{"formula": "Eu2H5", "sg": "I41/amd", "xc": "DFT-HSE06", "theoretical energy band gap [eV]": 0.00}
{"formula": "Zr5CuGe3", "sg": "P63/mcm", "xc": "DFT-r2SCAN", "optical reflectivity R at 450 nm [%]": 45, "optical reflectivity R at 550 nm [%]": 48, "optical reflectivity R at 633 nm [%]": 49, "optical reflectivity R at 650 nm [%]": 49}
{"formula": "Cu2NiF6", "sg": "C2/c", "xc": "r2SCAN+U", "mean Cu Bader volume [Å^3]": 9.5, "mean Ni Bader volume [Å^3]": 8.8, "mean F Bader volume [Å^3]": 12.5}
{"formula": "Mg3NiCu2", "sg": "Cmmm", "xc": "DFT-r2SCAN", "theoretical energy band gap [eV]": 0.00}
{"formula": "Ca3ScGa4", "sg": "P4/mmm", "xc": "DFT-r2SCAN", "N(EF) [per eV per atom]": 0.47}
{"formula": "K3LaCe2Se6", "sg": "C2/m", "xc": "r2SCAN+rVV10", "ΔEf [eV per atom]": -2.05}
{"formula": "Hf4CuGa", "sg": "P4/mcc", "xc": "DFT-r2SCAN", "absorption cross section per unit volume of a small sphere in water from 400 to 700 nm [μm²/μm³]": 20, "absorption cross section per unit volume of a small sphere in water from 700 to 1350 nm [μm²/μm³]": 5.9}
{"formula": "Cs3NaCu2Cl6", "sg": "P-3m1", "xc": "r2SCAN+rVV10", "DOS effective mass md* of the conduction band [m_e]": 0.60, "conduction band effective density of states Nc at room temperature [cm⁻³]": 1.2e+19, "energy distance from the lowest conduction band to the next [eV]": 1.60, "mh* [m_e]": 9.1, "density of states effective mass of holes [m_e]": 22, "effective DOS Nv (T = 300 K) [cm⁻³]": 2.6e+21}
{"formula": "Ti2NbZn3", "sg": "P4/mmm", "xc": "DFT-r2SCAN", "per-atom electron population of the occupied Ti(3d) states": 3.2, "centroid of the occupied Ti 3d PDOS (EF = 0) [eV]": -1.47, "per-atom electron population of the occupied Nb(4d) states": 4.7, "centroid of the occupied Nb 4d PDOS (EF = 0) [eV]": -1.93, "per-atom electron population of the occupied Zn(3d) states": 9.9, "centroid of the occupied Zn 3d PDOS (EF = 0) [eV]": -7.24}
{"formula": "Ni6OF11", "sg": "Cm", "xc": "r2SCAN+U", "magnetization M [Bohr magnetons per atom]": 0.00}
{"formula": "Rb3NbPo2Se2", "sg": "Fmm2", "xc": "r2SCAN+rVV10", "b-axis hole effective mass [m_e]": 0.52, "hole effective mass along the c axis [m_e]": 0.87, "hole effective mass along the a axis [m_e]": 5.4}
{"formula": "SrWON2", "sg": "Pca21", "xc": "DFT-r2SCAN", "ΔE_hull [meV/atom]": 6, "atomisation energy per atom [eV per atom]": 6.04, "crystallographic density Dx [g/cm3]": 8.05, "ΔHf (incl. SOC) [eV per atom]": -1.586}
{"formula": "niobium ditelluride (NbTe2)", "sg": "R3m", "xc": "r2SCAN+rVV10", "atomic volume [A^3/atom]": 27.6, "experiment": "NbTe2 (C2/m): volume = 26.20 Å³/atom (diffraction)"}
{"formula": "NaLa3SiS7", "sg": "P63", "xc": "DFT-r2SCAN", "abs(CQ) for La [MHz]": 39.1, "maximum lanthanum nuclear quadrupole resonance (NQR) frequency [MHz]": 7.49, "principal component of the electric field gradient at the silicon site [×10²¹ V/m²]": -0.99, "asymmetry parameter η of the Si EFG tensor": 0.00}
{"formula": "RhPt6Sn", "sg": "P4/mmm", "xc": "DFT-r2SCAN", "maximum sphere-projected spin moment [μ_B]": 1.12}
{"formula": "Sn(BF4)I", "sg": "C2/m", "xc": "r2SCAN+rVV10", "ΔE_hull [meV/atom]": 31, "atomisation energy per atom [eV per atom]": 4.48, "crystallographic density Dx [g/cm3]": 3.97, "ΔHf (incl. SOC) [eV per atom]": -2.363}
{"formula": "SrLa3Ru", "sg": "Pm-3m", "xc": "DFT-r2SCAN", "mean Sr Bader volume [Å^3]": 30.0, "mean La Bader volume [Å^3]": 40.5, "mean Ru Bader volume [Å^3]": 35.2}
{"formula": "Hf2Ti2N3", "sg": "C2/m", "xc": "DFT-r2SCAN", "optical reflectivity R at 450 nm [%]": 55, "optical reflectivity R at 550 nm [%]": 50, "optical reflectivity R at 633 nm [%]": 46, "optical reflectivity R at 650 nm [%]": 47}
{"formula": "KHIF", "sg": "Cm", "xc": "r2SCAN+rVV10", "electron effective mass m* [m_e]": 0.36}
{"formula": "Au3SnSb2", "sg": "I4/mmm", "xc": "DFT-r2SCAN", "worst-axis ρ0λ [×10⁻¹⁶ Ω m²]": 37.7}
{"formula": "BaNiRuAs2", "sg": "I-4m2", "xc": "DFT-r2SCAN", "per-atom electron population of the occupied As(4s) states": 1.7, "centroid of the occupied As 4s PDOS (EF = 0) [eV]": -11.85, "per-atom electron population of the occupied As(4p) states": 3.9, "centroid of the occupied As 4p PDOS (EF = 0) [eV]": -4.08}
{"formula": "Cu3ScO6", "sg": "Cmmm", "xc": "r2SCAN shifted to the HSE06 gap", "n∞": 3.14, "high-frequency dielectric constant ε∞": 9.83, "n at 589 nm": 4.03, "optical anisotropy Δn in the long-wavelength limit": 0.247, "birefringence at a wavelength of 589 nm": 0.290, "direct-transition absorption onset at α = 1 × 10⁴ cm⁻¹ [eV]": 1.84}
{"formula": "C15H11Cl2NOS", "sg": "P-1", "xc": "r2SCAN+rVV10", "minimum carbon–hydrogen bond distance d_min [Å]": 1.08, "minimum carbon–oxygen bond distance d_min [Å]": 1.22, "shortest C–C bond length [Å]": 1.38, "minimum carbon–nitrogen bond distance d_min [Å]": 1.38, "minimum carbon–chlorine bond distance d_min [Å]": 1.74, "minimum carbon–sulfur bond distance d_min [Å]": 1.80}
{"formula": "Y2Mn2Ni15", "sg": "R-3m", "xc": "DFT-r2SCAN", "partial DOS of Y 4d states at EF per eV and Y atom": 0.31, "partial DOS of Mn 3d states at EF per eV and Mn atom": 0.29, "partial DOS of Ni 3d states at EF per eV and Ni atom": 0.86}
{"formula": "C4H12O3P2", "sg": "C2/c", "xc": "r2SCAN+rVV10", "ΔE_hull [meV/atom]": 0.0, "atomisation energy per atom [eV per atom]": 4.18, "crystallographic density Dx [g/cm3]": 1.49}
{"formula": "Sn4SbAsTe2", "sg": "P2/m", "xc": "r2SCAN+rVV10", "dip position in the reflection spectrum [nm]": 560, "reflectance at the dip [%]": 70}
{"formula": "Cs2UCl2F4", "sg": "C2/m", "xc": "r2SCAN+U", "magnetization M [Bohr magnetons per atom]": 0.22}
{"formula": "Cs4SiS4", "sg": "P42/nmc", "xc": "r2SCAN+rVV10 shifted to the HSE06 gap", "n∞": 1.90, "high-frequency dielectric constant ε∞": 3.61, "n at 589 nm": 1.95, "optical anisotropy Δn in the long-wavelength limit": 0.005, "birefringence at a wavelength of 589 nm": 0.004, "Abbe number": 23}
{"formula": "Ba2Au6ZnGa", "sg": "R-3m", "xc": "DFT-r2SCAN", "absorption cross section per unit volume of a small sphere in water from 400 to 700 nm [μm²/μm³]": 26, "absorption cross section per unit volume of a small sphere in water from 700 to 1350 nm [μm²/μm³]": 6.0}
{"formula": "Au14InGe", "sg": "Amm2", "xc": "DFT-r2SCAN", "bandgap calculated with spin–orbit coupling (SOC) [eV]": 0.00}
{"formula": "Hf6RuAl2", "sg": "P-62m", "xc": "DFT-r2SCAN", "optical dielectric constant (real part, 633 nm)": 2.9, "Im(ε) at 633 nm": 17}
{"formula": "Na2In(CO3)(PO4)", "sg": "P21/m", "xc": "r2SCAN shifted to the HSE06 gap", "n (E ∥ b, λ = 589 nm)": 1.53, "na(589 nm)": 1.58, "nc(589 nm)": 1.61}